Simulation summary

## Ti2HfSr3O9 [P4/mmm], under uniaxial strain of +2.4% in the [001] direction
GGA-PBEsol results
hole eff. mass (directional harmonic avg.): 1.641 m₀
strain-induced change in total energy: 6.461 meV atom⁻¹
σ (uniaxial, tension positive): 6.876 GPa

## Rb2MoCl6 [Fm-3m]
GGA-PBE results
remark: without LO-TO splitting
ω_max(Γ): 319 cm⁻¹

## HfAsI [P3m1]
DFT-LDA results
calculated minimum direct energy gap: 1.659 eV

## AlAuZnO4 [R3m]
GGA-PBE results
density of states N(E) averaged over approximately EF ± 0.2 eV: 0.302 states/eV per atom

## LaRuBi2O6 [R3]
MACE-MPA-0 (machine-learned potential) results
bulk elastic modulus: 91 GPa

## lonsdaleite (C) [P63/mmc], pressurized to 8 GPa
DFT-LDA results
hole eff. mass (directional harmonic avg.): 0.462 m₀
measured: C (diamond, Fd-3m) at ambient pressure: hole mass = 0.75 m_e (298 K)

## Sr2CaGa3Si3H3 [R3]
GGA-PBEsol results
lowest ω_opt(Γ) (< 0 if imaginary): 98.16 cm⁻¹

## NiTa2Se5, two-dimensional structure, isotropic in-plane strain of +4.5%
MACE-MPA-0 (machine-learned potential) results
strain-induced change in total energy: 33.77 meV atom⁻¹
mean normal membrane stress (tension positive): 3.302 N/m

## Al4S3Se3 [P2/m], +1.5% uniaxial strain along [100]
PBE+D3(BJ) results
mean atomic volume: 19.9 Å³ per atom

## HfTiSiGe [Pm]
DFT-LDA results
mean atomic volume: 15.9 Å³ per atom

## Hg2Pb3Te5 [C2/m], (100) plane strained biaxially by +2.4%, remaining dimensions unchanged
GGA-PBEsol results
density of states N(E) averaged over approximately EF ± 0.2 eV: 0.308 states/eV per atom
strain-induced change in total energy: 10.76 meV atom⁻¹
average in-plane stress (tensile positive): 2.227 GPa

## Na2S [Fm-3m]
WC results
calculated minimum direct energy gap: 2.601 eV

## Mg2CaAs2 [P-3m1], biaxially strained by -0.8% in the (0001) plane
GGA-PBE results
mean atomic volume: 23.5 Å³ per atom
measured: unstrained Mg2CaAs2 (P-3m1): volume = 23.26 Å³/atom (diffraction)

## Hg3Cd2MgSe6 [P3m1]
GGA-PBEsol results
calculated Eg: 0.00 eV

## rutile TiO2, biaxially strained by +0.5% in the (001) plane
GGA-PBEsol results
lattice constant a: 4.617 Å
cell length c: 2.931 Å
density: 4.245 g/cm³
⟨dNN⟩: 1.943 Å
d_min(Ti–first shell): 1.943 Å
longest Ti bond length in the first coordination shell: 1.989 Å
measured: unstrained TiO2 (rutile, P42/mnm): a = 4.589, c = 2.956 Å (powder, XRD Rietveld), density = 4.24 g/cm³ (specific gravity of mineral)

## Ca3Zr2O7 [I4/mmm]
rigid-ion Morse (force field) results
remark: without LO-TO splitting
ω_max(Γ): 948 cm⁻¹

## LaMg4NaAs4 [P2/m]
GGA-PBEsol results
remark: without LO-TO splitting
ω_max(Γ): 298 cm⁻¹

## Fe2Mn [P-3m1], biaxially strained by -1.5% in the (10-10) plane
GGA-PBEsol results
density of states N(E) averaged over approximately EF ± 0.2 eV: 1.261 states/eV per atom
average electron speed at the Fermi level: 2.721 10⁵ m/s
spin polarization around the Fermi energy: 50.20 %
highest spin moment of any atom: 2.045 μB

## Ti5Lu [P6/mmm]
GGA-PBE results
E_form: 0.26 eV/atom

## Mg3As2 [Pn-3m]
DFT-LDA results
lowest ω_opt(Γ) (< 0 if imaginary): -60.87 cm⁻¹

## GeSi2C3 [P63mc], (11-20) plane strained biaxially by -2.4%, remaining dimensions unchanged
GGA-PBE results
hole eff. mass (directional harmonic avg.): 0.596 m₀
strain-induced change in total energy: 21.89 meV atom⁻¹
average in-plane stress (tensile positive): -13.73 GPa

## InGaPAs [R3m], -1.5% biaxial strain in the (0001) plane
MACE-MPA-0 (machine-learned potential) results
lowest ω_opt(Γ) (< 0 if imaginary): 56.98 cm⁻¹

## GaBPSb [P3m1], biaxially strained by +0.8% in the (10-10) plane
DFT-LDA results
mean atomic volume: 18.9 Å³ per atom

## InCuPt2 [P4/mmm]
GGA-PBEsol results
lattice constant a: 4.008 Å
cell length c: 3.779 Å
density: 15.55 g/cm³
⟨dNN⟩: 2.754 Å